## tetragonal copper iron tin sulfide Cu₆Fe₂SnS₈ (P4̄m2)
PBE results
volume: 18 Å³ per atom
measured: volume = 18.22 Å³/atom (diffraction)

## scheelite-type SrWO₄
r2SCAN+U results
volume: 15 Å³ per atom

## Rb2AlCrF6 (Fm-3m)
r2SCAN+U results
volume: 15 Å³ per atom

## orthorhombic Fe-Co-Ir compound Fe₂CoIr (Imm2)
r2SCAN+rVV10 results
volume: 12 Å³ per atom

## orthorhombic calcium manganese phosphide Ca₂MnP₂ (Ibam)
PBE results
volume: 22 Å³ per atom

## antiperovskite La₃AlN (Pm3̄m)
r2SCAN results
volume: 27 Å³ per atom

## orthorhombic SO₂ (Aea2)
r2SCAN+rVV10 results
volume: 17 Å³ per atom
measured: volume = 18.45 Å³/atom (143 K, diffraction)

## KSrCrF6 (P31c)
r2SCAN+U results
volume: 14 Å³ per atom

## tetragonal cobalt arsenide Co₂As (P4/nmm)
r2SCAN results
volume: 12 Å³ per atom
measured: Co2As (P-62m): volume = 12.40 Å³/atom (diffraction)

## triclinic (C₆H₈O₄)(Br₂) (P1̄)
r2SCAN+D4 results
volume: 13 Å³ per atom

## Pt2ThSe4 (I41/a)
r2SCAN+rVV10 results
volume: 23 Å³ per atom

## hexagonal lutetium palladium phosphide Lu₂PdP₂ (P6₃/mmc)
r2SCAN results
volume: 19 Å³ per atom

## tetragonal barium lanthanum nickel oxide BaLa₂Ni₂O₇ (I4/mmm)
r2SCAN+rVV10 results
volume: 13 Å³ per atom

## rhombohedral K₂Sr(SeO₄)₂ (R3̄m)
r2SCAN results
volume: 15 Å³ per atom

## Cr4Pt3Ge (I4/mmm)
PBE results
volume: 14 Å³ per atom

## monoclinic K₄As₂O₇ (Cm)
PBE results
volume: 21 Å³ per atom

## orthorhombic cerium nickel tin silicide CeNi₅SnSi₂ (Cmcm)
r2SCAN results
volume: 15 Å³ per atom

## tetragonal Ho-Au compound Ho₂Au (I4/mmm)
r2SCAN results
volume: 26 Å³ per atom
measured: Ho2Au (Pnma): volume = 25.34 Å³/atom (diffraction)

## tetragonal rubidium molybdenum chloride Rb₂MoCl₄ (I4/mmm)
r2SCAN+rVV10 results
volume: 31 Å³ per atom

## monoclinic sodium tungsten technetium oxide Na₂WTcO₆ (C2/m)
HSE06 results
volume: 11 Å³ per atom

## monoclinic Li₄(PO₄)F (Cc)
r2SCAN results
volume: 10 Å³ per atom

## trigonal potassium nickel carbide K₂NiC₂ (P3̄m1)
r2SCAN+rVV10 results
volume: 22 Å³ per atom

## monoclinic beryllium manganese oxide Be₁₀Mn₃O₁₆ (P2/m)
r2SCAN+U results
volume: 8 Å³ per atom

## cubic sodium lutetium osmium hydride NaLuOsH₆ (F4̄3m)
r2SCAN results
volume: 9 Å³ per atom

## tetragonal Lu₂GeMoO₈ (I4̄)
r2SCAN results
volume: 11 Å³ per atom

## orthorhombic LaBO₃ (P2₁2₁2₁), no spin
PBE results
volume: 14 Å³ per atom
measured: LaBO3 (Pnma): volume = 12.52 Å³/atom (diffraction)

## tetragonal Bi (I4₁/amd)
r2SCAN+rVV10 results
volume: 33 Å³ per atom
measured: Bi (R-3m): volume = 35.07 Å³/atom (78 K, diffraction)

## cubic Li-Yb-Pb compound Li₂YbPb (Fm3̄m)
r2SCAN results
volume: 21 Å³ per atom

## monoclinic manganese vanadium oxide Mn₂V₃O₈ (C2/m)
r2SCAN+U results
volume: 11 Å³ per atom

## rhombohedral Na₂RhGeO₆ (R3)
r2SCAN results
volume: 12 Å³ per atom

## tetragonal PbSnF4 (P4/nmm)
PBE results
volume: 18 Å³ per atom

## rhombohedral sodium ruthenium iridium oxide Na₂RuIrO₆ (R3̄)
r2SCAN+rVV10 results
volume: 12 Å³ per atom